Simulation summary

Q: What does r²SCAN+rVV10 give for K2NbOBr5 in Imm2?
A: The depth of the polar well is 17.0 meV per atom and the barrier to reversing the polarisation is 17.0 meV per atom.

Task: estimate the linear response in PBEsol result for LaPtSi in #194.
Answer: electron-phonon coupling λ 1.14
When LaPtSi (I41md) is measured, the electron–phonon coupling constant is 0.56 (polycrystal, by McMillan's formula, McMillan formula from Tc and Debye temperature).

Task: estimate the r²SCAN result for AgPbBiF8 in #82.
Answer: volume 16 Å³/atom

Task: estimate the HSE06 result for RbCd4As3 in #123.
Answer: calculated band gap 0.6 eV